Calculated properties

| formula | space group | system | theory | remark | result | experiment |
|---|---|---|---|---|---|---|
| Fe4Co3 | I4/mmm, No. 139 | - | HSE06 | doubtful: it includes the strain energy of another functional's geometry | formation enthalpy -0.38 eV per atom | - |
| ordered In0.75Al0.25P | I-42m, No. 121 | Pb_{In} defect (site 1 of 2), sublattice concentration 1/12 | HSE06 | doubtful: it includes the strain energy of another functional's geometry | ΔE_sub 1.89 eV | - |
| ZrCo3Si2 | C2/m | neutral Zr-on-Co antisite (site 1 of 5), 36-atom cell | r2SCAN+rVV10 | - | DOS within ~0.4 eV of EF 0.601 states/eV per atom | - |
| Ti2W2AlC3 | P-6m2, No. 187 | Cd_{Al} defect (next to 6 Al and 6 W), dopant: Cd, 25% | optPBE-vdW | - | DOS within ~0.4 eV of EF 0.478 states/eV per atom | - |
| ordered Ta0.25Nb0.75S2 | Imm2, No. 44 | - | PET-OMat-S (machine-learned potential) | doubtful: it includes the strain energy of another functional's geometry | mixing enthalpy with respect to P63/mmc TaS2 and P63/mmc NbS2 -0.891 meV/atom | - |
| HgGe2S2 | R-3m | (11-20) surface, 5.4 Å film | optB88-vdW | - | ionization energy 4.71 eV | - |
| MnNiSn | P6_3/mmc, No. 194 | (11-20)-oriented surface, slab thickness = 6.5 Å | r2SCAN | - | DOS within ~0.2 eV of EF 0.560 states/eV per atom; spin polarization ratio near the Fermi energy -27.88 %; largest local magnetic moment (spin contribution) 4.197 μ_B | - |
| ordered Li3AcAs0.5P1.5 | Cm, No. 8 | - | HSE06 | - | average distance between P and its 4 nearest neighbours 2.586 Å; average distance between As and its 4 nearest neighbours 2.616 Å | - |
| scheelite-type calcium molybdenum oxide | - | Ge_{O} defect, sublattice concentration 1/16 | HSE06 | - | calculated width of the largest electronic gap close to EF 2.099 eV; calculated ε(lowest unoccupied) − ε(highest occupied) 1.432 eV | undoped CaMoO4 (I41/a): band gap 3.87 eV (powder, optical band gap) |
| YAu8Al2 | C2/m, No. 12 | Zr_{Y} defect, sublattice concentration 1/4 | BLYP | - | DOS within ~0.4 eV of EF 0.301 states/eV per atom | - |
| Ti2Co3Cu3 | Fmmm | - | LDA | - | DOS within ~0.4 eV of EF 0.534 states/eV per atom | - |
| Zr2WSi2 | P4/mbm, No. 127 | (100)-oriented surface, slab thickness = 13.3 Å | PET-OMat-S (machine-learned potential) | - | E_surf 2.38 J/m^2 | - |
| Sc2PBi | P63/mmc | - | PET-OMat-S (machine-learned potential) | without LO-TO splitting | highest optical phonon frequency at Γ 321 cm-1 | - |
| ordered Sn0.4Ge0.6Se0.4Te0.6 | R3m, No. 160 | neutral V_{Ge} defect (site 3 of 3), 40 atoms per supercell | HSE06 | - | calculated width of the largest electronic gap close to EF 0.455 eV; calculated ε(lowest unoccupied) − ε(highest occupied) 0.000 eV | - |
| Pd3Te2 | R32 | (0001) surface, 10.6 Å film | r2SCAN | - | calculated Eg 0.00 eV | - |
| Nb4Au | C2/m | (001) surface, 21.7 Å film | r2SCAN+rVV10 | - | DOS within ~0.2 eV of EF 0.868 states/eV per atom | - |
| Mg2Zn4Se2S3Te | Cm, No. 8 | - | PBEsol | - | mh* (harmonic average over directions) 0.355 m_e; mixing enthalpy with respect to Cm Mg2Zn4Se5Te and Cm Mg2Zn4S5Te -2.659 meV/atom | - |
| Sc3RhCo2 | P4/mmm | (101) surface, 5.9 Å film | r2SCAN | - | total magnetic moment per atom 0.30 μB/atom | - |
| MgCd5Te6 | R3, No. 146 | vanadium replacing Cd (site 1 of 3), sublattice concentration 1/10 | r2SCAN | - | unit-cell parameter a 8.002 Å; length of lattice vector c 22.54 Å; avg. dopant–NN distance (4 neighbors) 2.740 Å; ΔV/V (per-atom volumes) -0.852 % | - |
| Mn2Ge | I4/mmm, No. 139 | (001)-oriented surface, slab thickness = 6.1 Å | PBEsol | - | calculated Eg 0.00 eV | - |
| WRh3 | P6_3/mmc, No. 194 | (10-11)-oriented surface, slab thickness = 12.7 Å | r2SCAN | - | E_surf 3.06 J/m^2 | - |
| RbTlAu2I4 | I222 | (010) surface, 12.8 Å film | PET-MAD-S 1.6 (machine-learned potential) | - | E_surf 0.11 J/m^2 | - |
| ilmenite-type ZnGeO3 | R-3 | - | DD-r2SCANH | - | calculated width of the largest electronic gap close to EF 5.617 eV; calculated ε(lowest unoccupied) − ε(highest occupied) 5.617 eV | - |
| L12 TaCo3 | Pm-3m, No. 221 | Ag_{Co} defect, sublattice concentration 1/24 | r2SCAN | - | unit-cell parameter a 3.622 Å; avg. dopant–NN distance (12 neighbors) 2.623 Å; ΔV/V (per-atom volumes) 1.805 % | - |